Formula & Symmetry & Case & Method & Volume [Å³ per atom] & measured \\
\hline
monoclinic ordered La$_{3}$As$_{1.5}$P$_{0.5}$ & Cm & +1% strain applied along the [100] axis & PBEsol & 32.2 & - \\
tetragonal C1 Hf2 In1 Ta1 & P4/mmm & - & PBEsol & 17.2 & - \\
rhombohedral Bi1 Br6 Na2 Tl1 & R3 & - & PET-OMat-S (machine-learned potential) & 35.7 & - \\
trigonal Ca1 Te6 Zn5 & P-31m & - & AM05 & 24.7 & - \\
CdHg3S3Se & R3m & - & PBEsol & 26.2 & - \\
orthorhombic Al1 Co3 Mn2 & Cmmm & +2.25% biaxial strain parallel to (100) & PBEsol & 11.5 & - \\
15R-silicon carbide & - & - & non-SCC DFTB (tight binding) & 10.5 & SiC (P3m1): volume 10.33 Å³/atom (diffraction) \\
tetragonal Ag1 Al2 Li1 Se4 & I-4 & - & LDA & 22.7 & - \\
BaIr2BP & I4mm & - & OFR2 & 18.4 & - \\
SrSnO3 & R-3c & - & LDA & 13.0 & SrSnO3 (Pnma): volume 13.07 Å³/atom (diffraction) \\
orthorhombic Ag2 Al1 Ba1 Mg1 & Imm2 & - & PBEsol & 24.2 & - \\
trigonal F6 Li1 Tl1 Zr1 & P312 & -3% biaxial strain parallel to (0001) & PBEsol & 16.5 & - \\
monoclinic C1 N2 O1 Zr4 & P2/m & - & r2SCAN & 12.3 & - \\
monoclinic Ba1 La1 S1 Te1 & C2/m & - & r2SCAN & 33.2 & - \\
trigonal Al4 N3 P1 & P3m1 & P = 3 GPa & PET-OMAD-S (machine-learned potential) & 12.2 & - \\
CsRb2TlCl4 & P2/m & - & LDA & 33.2 & - \\